alpha-Hg2MoO4 (+1.6% uniaxial strain along [001]) was studied in HSE06@PBE, where its calculated smallest direct gap equals 2.698 eV.
Within GW (G0W0 from PBE), NaCl-type CsCl is found to have a calculated smallest direct gap of 7.581 eV. In the lab, CsCl (CsCl type, Pm-3m) shows a band gap of 8.3 eV (mostly low-temperature values).
GaAlN2 (P3m1) (+1.5% biaxial strain in the (11-20) plane, other dimensions held) was studied in HSE06@PBE, where its calculated smallest direct gap equals 3.658 eV.
Pb3ZrTi2O9 (#99) (+2.4% biaxial strain in the (100) plane) was studied in DFT-LDA, where its calculated smallest direct gap equals 2.663 eV.
Within DFT-LDA, Cs3ZnBr5 (I4/mcm) (-1.5% biaxial strain in the (001) plane) is found to have a calculated smallest direct gap of 3.472 eV.
Ba2TiSnO6 (#123) was studied in PBE0, where its calculated smallest direct gap equals 5.096 eV.
Within AM05, a 2D sheet of ordered In0.5Ga0.5Se0.5Te0.5 (-1.2% biaxial strain in its plane) is found to have a calculated smallest direct gap of 0.515 eV.
Within HSE06 hybrid DFT, ordered Mg0.25Hg0.25Zn0.5Te (#115) (-2.25% uniaxial strain along [100]) is found to have a calculated smallest direct gap of 1.386 eV.
Within GW (G0W0 from PBE), Mg2AsBr (#160) (at 2 GPa) is found to have a calculated smallest direct gap of 0.876 eV.
ordered Hf0.5Zr0.5O2 (#164) was studied in HSE06@PBE, where its calculated smallest direct gap equals 6.287 eV.
Within PBE0, Th2N2BrCl (P21/m) (+3% biaxial strain in the (001) plane) is found to have a calculated smallest direct gap of 4.760 eV.
hexagonal BN (at 1.5 GPa) was studied in GLLB-SC, where its calculated smallest direct gap equals 6.192 eV. As measured, BN (hexagonal (layered), P63/mmc) has a smallest direct gap of 6.42 eV (film, 300 K, photocurrent excitation spectroscopy).